DFT results

We ran PBE+U on monoclinic RhMnBa$_3$O$_6$ (C2/c) and found that its maximum atom-resolved spin moment is 3.980 μB.
We ran r²SCAN on cubic Ba$_2$AlTaO$_6$ (barium aluminum tantalate) (Fm$\bar{3}$m) and found that its ΔE$_f$ is -3.3 eV atom⁻¹.
We ran PBE+D3(BJ) on Si2GeN4 (P21/m) and found that its directional harmonic mean hole mass ⟨1/m$_h$*⟩⁻¹ is 1.141 mₑ.
We ran revPBE on hexagonal trisodium antimonide and found that its average volume per atom is 31 Å^3/atom. In experiments on it, the volume is 29.48 Å³/atom (diffraction).
We ran MACE-MPA-0 (machine-learned potential) on hexagonal In$_2$CuGeO$_6$ (P$\bar{6}$m2) and found that its softest optical mode frequency at q = 0 (negative if unstable) is 68.48 cm⁻¹.
We ran r²SCAN on rhombohedral CdPbTe$_2$ (R$\bar{3}$m) and found that its length of lattice vector a is 4.460 angstrom, its c is 21.85 angstrom, its crystal density is 7.607 g/cc, its average nearest-neighbor distance ⟨d$_{NN}$⟩ is 3.111 angstrom, its smallest first-neighbour distance of tellurium is 3.065 angstrom and its distance from tellurium to the furthest atom in its first coordination sphere is 3.248 angstrom.
We ran GW (G0W0 from PBE) on Mg4Se3S (Pm-3m) (+3.6% shear strain between [001] and [110]) and found that its calculated lowest direct bandgap is 2.791 eV.
When tetragonal Zn$_3$Sn$_2$As$_2$O$_2$ (I4/mmm) is calculated with PBEsol (remark: doubtful), the density of states within about 0.2 eV of the Fermi energy is 0.057 states/eV per atom.
When monoclinic CoZrGe$_2$Si$_2$ (C2) is calculated with MACE-MPA-0 (machine-learned potential) (remark: without LO-TO splitting), the highest Γ-point phonon frequency is 331 cm⁻¹.
When monoclinic Nb$_4$TiCN$_4$ (C2/m) (+2% strain applied along the [100] axis) is calculated with r²SCAN, the average volume per atom is 11 Å^3/atom.
We ran r²SCAN on monoclinic W$_2$GeSi$_3$ (P2/m) and found that its smallest first-neighbour distance of germanium is 2.636 angstrom and its distance from germanium to the furthest atom in its first coordination sphere is 2.725 angstrom.
When orthorhombic NbSi (Cmmm) is calculated with WC (remark: without LO-TO splitting), the highest Γ-point phonon frequency is 407 cm⁻¹.
When Pb2SSe (R-3m) is calculated with PBE, the C$_{33}$ is 74.27 GPa, the C$_{44}$ is 41.36 GPa, the Poisson's ratio (Hill) is 0.259, the speed of sound (longitudinal, polycrystalline) is 3.390 km/s, the S-wave velocity of the polycrystalline material is 1.933 km/s and the θ$_D$ from elastic constants is 209.3 K.
We ran PBEsol on a sheet of Bi$_5$SbTe$_9$ (in-plane ε$_{xx}$ = ε$_{yy}$ = +1%) and found that its average nearest-neighbor distance ⟨d$_{NN}$⟩ is 3.064 angstrom, its out-of-plane distance between the outermost atoms is 7.446 angstrom, its smallest first-neighbour distance of antimony is 2.961 angstrom and its distance from antimony to the furthest atom in its first coordination sphere is 3.193 angstrom.
We ran GW (G0W0 from PBE) on ZnSiN2 (P3m1) (+0.75% biaxial strain in the (0001) plane) and found that its calculated lowest direct bandgap is 1.455 eV.
When rutile HfO2 (P42/mnm) (+2% uniaxial strain along [110]) is calculated with PBEsol, the static k value is 28. In the lab, unstrained HfO2 (phase not stated) shows a static permittivity of 24.
When orthorhombic Cr$_4$OTe$_3$Cl$_4$ (Pmm2) is calculated with PBE (remark: doubtful: it includes the strain energy of another functional's geometry), the ΔE$_f$ is -0.8 eV atom⁻¹.
We ran WC on hexagonal SnAl (P6$_3$/mmc) (with the lattice vectors of GaSn) and found that its softest optical mode frequency at q = 0 (negative if unstable) is 90.87 cm⁻¹.
When rhombohedral AlAuSe$_2$ (R3m) is calculated with LAK, the density of states within about 0.2 eV of the Fermi energy is 0.140 states/eV per atom.
When monoclinic Ga$_6$Al$_2$Te$_3$Se$_3$S$_2$ (Pm) (at 1.5 GPa) is calculated with GLLB-SC, the directional harmonic mean hole mass ⟨1/m$_h$*⟩⁻¹ is 0.338 mₑ.
We ran LAK on rhombohedral NbTaTi$_2$N$_4$ (R3m) (ε$_{biax}$ = +1.6% in the (0001) plane) and found that its calculated band-gap energy is 0.0 eV.
We ran LDA on monoclinic In$_2$Cd$_3$GeO$_8$ (Cm) (-2% strain applied along the [100] axis) and found that its directional harmonic mean hole mass ⟨1/m$_h$*⟩⁻¹ is 3.895 mₑ, its strain energy per atom is 2.493 meV per atom and its uniaxial stress (tension positive) is -2.926 GPa.
We ran PBEsol0 on rutile-type zirconium oxide (P4$_2$/mnm) and found that its calculated band-gap energy is 6.0 eV. In experiments on ZrO2 (monoclinic, P21/c), the band gap is 5.83 eV (direct).
When CrB-type AlHf is calculated with PBE, the ΔE$_f$ is -0.4 eV atom⁻¹. In experiments on it, the formation enthalpy is -79.79 kJ/mol (direct synthesis calorimetry).
When glaserite-type NaK$_3$Se$_2$O$_8$ (+3% strain along [1$\bar{1}$00], no Poisson relaxation) is calculated with LDA (remark: doubtful), the directional harmonic mean hole mass ⟨1/m$_h$*⟩⁻¹ is 4.659 mₑ.
When Lu2Mn5Zn12 (R-3m) is calculated with PBE, the maximum atom-resolved spin moment is 2.950 μB.
We ran PBEsol on monoclinic Ti$_2$WHfO$_8$ (Pm) (+1% biaxial strain in (001), no Poisson relaxation) and found that its average nearest-neighbor distance ⟨d$_{NN}$⟩ is 1.975 angstrom, its smallest first-neighbour distance of titanium is 1.926 angstrom and its distance from titanium to the furthest atom in its first coordination sphere is 2.070 angstrom.
We ran GFN1-xTB (tight binding) on trigonal GeSi$_3$ (P3m1) (ε$_{biax}$ = -2.4% in the (0001) plane) and found that its average volume per atom is 22 Å^3/atom.
We ran PBE on rhombohedral MgGeO$_3$ (magnesium metagermanate) (R32) (+1.6% biaxial strain in (11$\bar{2}$0), no Poisson relaxation) and found that its average electron effective mass is 0.28 mₑ.
We ran r²SCAN on tetragonal RuCaO$_2$S (P4/mmm) and found that its density of states within about 0.2 eV of the Fermi energy is 0.618 states/eV per atom and its near-E$_F$ spin polarization is 31.73 %.
We ran SCC-DFTB (tight binding) on R8 Si (R-3) (-2% biaxial strain in the (0001) plane) and found that its strain energy per atom is 9.656 meV per atom and its average of the two in-plane principal stresses (tension taken as positive) is -4.327 GPa.
When orthorhombic Cu$_5$Pd$_5$EuK (Cmm2) is calculated with PBE, the maximum atom-resolved spin moment is 6.947 μB.